{"compound": "the 180° domain wall on (21-30) in wurtzite Ga0.750Sc0.250N", "system": "an IDB* with a kink every 2½ cells, whose step moves those kinks, one random arrangement of 216 sites", "method": "r2SCAN+rVV10", "lattice constant a (of a single domain) [Å]": 3.262, "lattice constant c (of a single domain) [Å]": 5.216}
{"compound": "wurtzite AlN with B on 8.33% of the cation sites", "system": "(0001) film at -1% biaxial strain, one quasi-random Al44B4N48 cell", "method": "r2SCAN+rVV10", "remark": "not checked against measurements", "lattice constant a [Å]": 3.031, "lattice constant c [Å]": 4.934}
{"compound": "lutetium-doped Ga₀.₇₅Sc₀.₂₅N, rocksalt phase, doping level 4.17% of cation sites", "system": "fully relaxed, single Ga₃₄Sc₁₂Lu₂N₄₈ SQS", "method": "r2SCAN+rVV10", "remark": "not checked against measurements", "lattice constant a [Å]": 4.316}
{"compound": "LiIrGa2", "space_group": "Fm-3m", "method": "DFT (r2SCAN)", "lattice constant a [Å]": 6.028, "measured": "a = 6.032 Å (295 K, powder X-ray diffraction)"}
{"compound": "Be-doped wurtzite ZnO with Be on 25% of cation sites", "system": "(0001) film, +1% epitaxial strain, one Zn₃₆Be₁₂O₄₈ SQS supercell", "method": "r2SCAN+rVV10", "remark": "not checked against measurements", "lattice constant a [Å]": 3.120, "lattice constant c [Å]": 4.929}
{"compound": "polar orthorhombic HfO₂ (space group 29) with a cation-site Ce fraction of 6.25%", "system": "(111) film, -3% epitaxial strain, one Hf₃₀Ce₂O₆₄ SQS supercell", "method": "DFT (PBEsol)", "remark": "not checked against measurements", "lattice constant a [Å]": 5.173, "lattice constant b [Å]": 5.000, "lattice constant c [Å]": 5.035}
{"compound": "rock salt Ga0.75Sc0.25N with Y on 2.08% of the cation sites", "system": "stress-free, one quasi-random Ga35Sc12YN48 cell", "method": "r2SCAN+rVV10", "remark": "not checked against measurements", "lattice constant a [Å]": 4.307}
{"compound": "rock salt AlN with Mg on 25% of the cation sites and Zr on 25% of the cation sites", "system": "stress-free, one quasi-random Al24Mg12Zr12N48 cell", "method": "DFT (r2SCAN)", "remark": "not checked against measurements", "lattice constant a [Å]": 4.299}
{"compound": "180° DW on (21-30) in wurtzite-type Ga₀.₆₈₅Sc₀.₃₁₅N", "system": "stepped IDB* (a kink each 2½ cells), propagating through movement of those kinks, one randomly drawn configuration (216 sites)", "method": "r2SCAN+rVV10", "lattice constant a (of a single domain) [Å]": 3.287, "lattice constant c (of a single domain) [Å]": 5.211}
{"compound": "wurtzite-type GaN doped with zinc on 8.33% of the cation sites and oxygen on 8.33% of the anion sites", "system": "fully relaxed, single Ga₄₄Zn₄N₄₄O₄ SQS", "method": "DFT (PBEsol)", "remark": "not checked against measurements", "lattice constant a [Å]": 3.188, "lattice constant c [Å]": 5.192}
{"compound": "wurtzite-type Al₀.₆₇Sc₀.₃₃N doped with titanium on 8.33% of the cation sites and carbon on 8.33% of the anion sites", "system": "fully relaxed, single Al₂₈Sc₁₆Ti₄C₄N₄₄ SQS", "method": "r2SCAN+rVV10", "remark": "not checked against measurements", "lattice constant a [Å]": 3.306, "lattice constant c [Å]": 4.939}
{"compound": "sphalerite-type Al₀.₇₅Sc₀.₂₅N with Ga occupying 8.33% of the cation sublattice", "system": "fully relaxed, single Al₃₂Sc₁₂Ga₄N₄₈ SQS", "method": "DFT (PBEsol)", "lattice constant a [Å]": 4.504}
{"compound": "PbAu₅K₃", "space_group": "#74", "system": "axes a < c < b", "method": "DFT (r2SCAN)", "lattice constant a [Å]": 5.699, "lattice constant b [Å]": 19.704, "lattice constant c [Å]": 8.499}
{"compound": "wurtzite GaN with Be on 25% of the cation sites and Si on 25% of the cation sites", "system": "stress-free, one quasi-random Ga24Be12Si12N48 cell", "method": "DFT (LDA)", "remark": "not checked against measurements", "lattice constant a [Å]": 3.011, "lattice constant c [Å]": 4.902}
{"compound": "wurtzite Ga0.75Sc0.25N with B on 2.08% of the cation sites", "system": "stress-free, one quasi-random Ga35Sc12BN48 cell", "method": "DFT (r2SCAN)", "remark": "not checked against measurements", "lattice constant a [Å]": 3.262, "lattice constant c [Å]": 5.178}
{"compound": "(Zn, Si) co-doped layered hexagonal AlN with 16.7% Zn and 16.7% Si on the cation sites, layers held flat", "system": "fully relaxed, single Al₃₂Zn₈Si₈N₄₈ SQS", "method": "DFT (PBEsol)", "remark": "not checked against measurements", "lattice constant a [Å]": 3.290, "lattice constant c [Å]": 4.214}
{"compound": "layered hexagonal phase of AlN with a chromium cation fraction of 8.33%, constrained to stay flat", "system": "fully relaxed, single Al₄₄Cr₄N₄₈ SQS", "method": "DFT (LDA)", "remark": "not checked against measurements", "lattice constant a [Å]": 3.292, "lattice constant c [Å]": 4.086}
{"compound": "Hf₀.₅Zr₀.₅O₂:Sr (Pca2₁, 3.12% cation-site substitution, 1.56% of O sites vacant for charge balance)", "system": "(111) film, +3% epitaxial strain, one Zr₁₆Hf₁₅SrO₆₃ SQS supercell", "method": "DFT (PBEsol)", "remark": "not checked against measurements", "lattice constant a [Å]": 5.315, "lattice constant b [Å]": 5.106, "lattice constant c [Å]": 5.126}
{"compound": "rutile TiO2 with 2 In for Ti and 2 Sb for Ti in 8 formula units", "system": "lowest arrangement found, stress-free, space group Cm, the ideal rutile cell's axes a ≤ b", "method": "DFT (PBEsol)", "remark": "not checked against measurements", "lattice constant a [Å]": 4.690, "lattice constant b [Å]": 4.690, "lattice constant c [Å]": 3.088, "volume per formula unit [Å³]": 33.97, "largest deviation of a cell angle from 90° [degrees]": 0.6}
{"compound": "CsCl-type TlMg", "method": "DFT (PBEsol)", "lattice constant a [Å]": 3.619, "measured": "a = 3.635 Å (CsCl type (B2))"}
{"compound": "HfO₂:Er (Pca2₁, 6.25% cation-site substitution, 1.56% of O sites vacant for charge balance)", "system": "(001) film, 0% epitaxial strain, one Hf₃₀Er₂O₆₃ SQS supercell", "method": "DFT (r2SCAN)", "remark": "not checked against measurements", "lattice constant a [Å]": 5.260, "lattice constant b [Å]": 5.044, "lattice constant c [Å]": 5.087}
{"compound": "L12 Ni₃Ge", "method": "DFT (PBEsol)", "lattice constant a [Å]": 3.525, "measured": "a = 3.56 Å (L1_2)"}
{"compound": "Al₀.₇₅Sc₀.₂₅N in the sodium chloride structure with Be occupying 4.17% of the cation positions and O occupying 4.17% of the anion positions", "system": "fully relaxed, single Al₃₄Sc₁₂Be₂N₄₆O₂ SQS", "method": "DFT (r2SCAN)", "remark": "not checked against measurements", "lattice constant a [Å]": 4.174}
{"compound": "indium-doped Al₀.₇₅Sc₀.₂₅N, rocksalt phase, doping level 8.33% of cation sites", "system": "fully relaxed, single Al₃₂Sc₁₂In₄N₄₈ SQS", "method": "r2SCAN+rVV10", "remark": "not checked against measurements", "lattice constant a [Å]": 4.228}